Simulation summary

Q: What does DFT (PBEsol) give for the (010) CoNiAs surface (Pnma) (7.0 Å film)?
A: The theoretical electronic band gap is 0.00 eV.

Q: What does r2SCAN meta-GGA give for La2Ni2O5 (P42/m)?
A: The theoretical electronic band gap is 1.03 eV.

Task: estimate the BEEF-vdW result for CaZnSn (Cmc21).
Answer: theoretical electronic band gap 0.00 eV

Task: estimate the WC result for a (100)-cut slab of Ag8Cu (about 9 Å thick ({731} on the underlying cubic axes), with Au for the outermost Ag).
Answer: theoretical electronic band gap 0.00 eV

Q: What does r2SCAN meta-GGA give for Be2GeSiAs2P2 (P1)?
A: The theoretical electronic band gap is 0.94 eV.

Q: What does HSEsol give for the (110) Sc3Zn2Ga surface (P4/mmm) (7.0 Å film)?
A: The theoretical electronic band gap is 0.00 eV.

Q: What does HISS give for Nb2Rh (I4/mcm)?
A: The theoretical electronic band gap is 0.00 eV.

Q: What does BLYP give for Ir5Rh (Amm2)?
A: The theoretical electronic band gap is 0.00 eV.

Task: estimate the TPSSh result for CaZnW2O8 (I-4).
Answer: theoretical electronic band gap 3.76 eV

Q: What does HSE06 hybrid DFT give for BaNb2O6 (barium metaniobate) (Pbam)?
A: The theoretical electronic band gap is 4.09 eV.
When BaNb2O6 (C2221) is measured, the band gap is 3.84 eV (powder, diffuse reflectance).

Task: estimate the HSE06 hybrid DFT result for YCuHf2N4 (Cmcm).
Answer: theoretical electronic band gap 1.15 eV

Q: What does MVS give for chalcopyrite zinc tin nitride (I-42d)?
A: The theoretical electronic band gap is 0.95 eV.

Task: estimate the HSE06 hybrid DFT result for the (10-10) surface plane of ReO3 (rhenium(VI) oxide) (P6/mmm) (12.3 Å film).
Answer: theoretical electronic band gap 0.00 eV
Experimentally, bulk ReO3 (Pm-3m) has a band gap of 0 eV (metallic, no gap).

Q: What does WC give for Tl2HfCl4IBr (Cm)?
A: The theoretical electronic band gap is 2.85 eV.

Task: estimate the HSE06 hybrid DFT result for A15 Mo3Pt.
Answer: theoretical electronic band gap 0.00 eV
When Mo3Pt (Pm-3n) is measured, the band gap is 0 eV (A15, a metal, no gap).

Task: estimate the vdW-DF-cx result for Y3RhPd2InSn2 (Amm2).
Answer: theoretical electronic band gap 0.00 eV

Q: What does HSE06 hybrid DFT give for the (10-10) FeIrGa surface (P-62m) (10.3 Å film)?
A: The theoretical electronic band gap is 0.00 eV.

Q: What does HSE06 hybrid DFT give for a (001)-cut slab of InVO4 (indium orthovanadate) (about 7 Å thick)?
A: The theoretical electronic band gap is 2.98 eV.

Task: estimate the HSE06 hybrid DFT result for the (100) ordered Cd0.2Hg0.8S0.4Se0.6 surface (I-4m2) (6.4 Å film).
Answer: theoretical electronic band gap 1.48 eV

Task: estimate the N12 result for the (110) InCu3O2 surface (Cmce) (6.9 Å film).
Answer: theoretical electronic band gap 0.56 eV

Q: What does HSE06 hybrid DFT give for the (10-10) surface of PtNi5 (P-3m1) (4.4 Å film)?
A: The theoretical electronic band gap is 0.00 eV.

Q: What does HSE06 hybrid DFT give for the (10-11) zeta-V4C3 surface (5.0 Å film)?
A: The theoretical electronic band gap is 0.00 eV.

Q: What does HSE06 hybrid DFT give for the (100) ordered Hg0.6Zn0.4Te surface (C2) (10.0 Å film)?
A: The theoretical electronic band gap is 1.96 eV.

Task: estimate the HSE06 hybrid DFT result for the (001) HfFeGe surface (P4/nmm) (12.4 Å film).
Answer: theoretical electronic band gap 0.00 eV

Task: estimate the DFT-LDA result for an ultrathin sheet of GeRhTe3 (R-3) (2 layers).
Answer: theoretical electronic band gap 0.42 eV

Task: estimate the r2SCAN meta-GGA result for the (110) NaLiZnSe2 surface (C2/m) (7.6 Å film).
Answer: theoretical electronic band gap 2.79 eV

Task: estimate the HSE06 hybrid DFT result for the (100) Rb2PdSSe surface (Cmc21) (7.4 Å film).
Answer: theoretical electronic band gap 1.41 eV

Q: What does r2SCAN meta-GGA give for AlSiS3 (P-31m)?
A: The theoretical electronic band gap is 2.18 eV.

Task: estimate the HSE06 hybrid DFT result for the (100) Rb3NiO2 surface (P42/mnm) (12.5 Å film) (remark: doubtful).
Answer: theoretical electronic band gap 0.63 eV

Q: What does r2SCANh give for Zn2In4Se7S (Pm)?
A: The theoretical electronic band gap is 0.56 eV.

Task: estimate the DFT-LDA result for the (11-20) TaVB4 surface (P6/mmm) (9.1 Å film).
Answer: theoretical electronic band gap 0.00 eV

Task: estimate the HISS+SOC result for the (110) surface of half-Heusler LiZnAs (F-43m) (8.3 Å film).
Answer: theoretical electronic band gap 1.97 eV
Experimentally, bulk LiZnAs (F-43m) has a band gap of 1.5 eV (direct).